formula  space group  system  experiment  functional  result
orthorhombic zirconium pentatelluride  Cmcm  -  a = 3.987, b = 14.53, c = 13.724 Å (on the paper's own axes), density = 6.079 g/cm³ (298 K, pycnometry)  r2SCAN+D3(BJ)  unit-cell parameter a 4.016 angstrom; cell parameter along the b axis 14.75 angstrom; c-axis lattice parameter 13.68 angstrom; volumetric mass density 5.981 g/cm^3; mean nearest-neighbor separation 2.885 angstrom; shortest Zr nearest-neighbour distance 2.962 angstrom
orthorhombic CuO2Sr  -  uniaxial [001] strain of -3.6%  CuO2Sr (orthorhombic, zigzag Cu-O chains, Cmcm): a = 3.574, b = 16.332, c = 3.911 Å (powder X-ray diffraction, on the paper's own axes); unstrained CuO2Sr (Cmcm): density = 5.32 g/cm³ (single crystal, X-ray density)  DFT (r2SCAN)  unit-cell parameter a 3.619 angstrom; cell parameter along the b axis 16.43 angstrom; c-axis lattice parameter 3.788 angstrom; volumetric mass density 5.401 g/cm^3; mean nearest-neighbor separation 2.057 angstrom; shortest Cu nearest-neighbour distance 1.898 angstrom
tetragonal Cu2Ir4TiZr  P4/mmm  under 8 GPa pressure  -  DFT (r2SCAN)  unit-cell parameter a 3.929 angstrom; c-axis lattice parameter 14.50 angstrom; volumetric mass density 15.36 g/cm^3; mean nearest-neighbor separation 2.654 angstrom; shortest Cu nearest-neighbour distance 2.618 angstrom; distance from Cu to its farthest first-shell neighbor 2.778 angstrom
1T-platinum ditelluride  -  (0001)-plane biaxial strain: -1%  unstrained PtTe2 (Cd(OH)2 type, P-3m1): a = 4.026, c = 5.221 Å (293 K, X-ray powder diffraction)  DFT (r2SCAN)  unit-cell parameter a 4.006 angstrom; mean nearest-neighbor separation 2.696 angstrom; shortest Te nearest-neighbour distance 2.696 angstrom; distance from Te to its farthest first-shell neighbor 2.696 angstrom
tetragonal Bi2In4SSe  I-4m2  -  -  DFT (r2SCAN)  unit-cell parameter a 6.075 angstrom; c-axis lattice parameter 11.83 angstrom; volumetric mass density 7.514 g/cm^3; mean nearest-neighbor separation 2.838 angstrom
chalcopyrite CdGeP2  I-42d  -  a = 5.741, c = 10.775 Å, density = 4.48 g/cm³ (chalcopyrite)  hybrid DFT (HSE06)  unit-cell parameter a 5.762 angstrom; c-axis lattice parameter 10.84 angstrom; volumetric mass density 4.561 g/cm^3; mean nearest-neighbor separation 2.393 angstrom; shortest Ge nearest-neighbour distance 2.334 angstrom; distance from Ge to its farthest first-shell neighbor 2.334 angstrom
tetragonal Co8Fe  I4/mmm  -  -  DFT-PBEsol  unit-cell parameter a 7.382 angstrom; c-axis lattice parameter 3.473 angstrom; volumetric mass density 9.253 g/cm^3; mean nearest-neighbor separation 2.430 angstrom; shortest Co nearest-neighbour distance 2.423 angstrom; distance from Co to its farthest first-shell neighbor 2.494 angstrom
monoclinic CrN2W  Cm  (001)-plane biaxial strain: -0.75%  -  DFT-PBEsol  unit-cell parameter a 4.872 angstrom; cell parameter along the b axis 2.853 angstrom; c-axis lattice parameter 5.531 angstrom; volumetric mass density 11.91 g/cm^3; mean nearest-neighbor separation 2.086 angstrom; shortest N nearest-neighbour distance 2.075 angstrom
trigonal Br6MgSbTl  P312  -  -  hybrid DFT (HSE06)  unit-cell parameter a 7.101 angstrom; c-axis lattice parameter 7.429 angstrom; volumetric mass density 4.248 g/cm^3; mean nearest-neighbor separation 2.778 angstrom
rhombohedral S5SeSn3  R3  -  -  r2SCAN+rVV10  unit-cell parameter a 6.389 angstrom; c-axis lattice parameter 18.04 angstrom; volumetric mass density 4.650 g/cm^3; mean nearest-neighbor separation 2.584 angstrom
Pt3Si  C2/m  -1% biaxial strain in the (100) plane  Pt3Si (C2/m): a = 7.724, b = 7.767, c = 5.39 Å (on the paper's own axes); unstrained Pt3Si (α, low-temperature, GePt3 type, C2/m): density = 17.56 g/cm³  DFT (r2SCAN)  unit-cell parameter a 7.703 angstrom; cell parameter along the b axis 7.782 angstrom; c-axis lattice parameter 5.335 angstrom; volumetric mass density 17.25 g/cm^3; mean nearest-neighbor separation 2.377 angstrom; shortest Si nearest-neighbour distance 2.333 angstrom
V3Cr3Ge2  R32  +1.6% biaxial strain in the (0001) plane  -  DFT (r2SCAN)  unit-cell parameter a 6.650 angstrom; c-axis lattice parameter 7.932 angstrom; volumetric mass density 7.446 g/cm^3; mean nearest-neighbor separation 2.394 angstrom; shortest Cr nearest-neighbour distance 2.331 angstrom; distance from Cr to its farthest first-shell neighbor 2.908 angstrom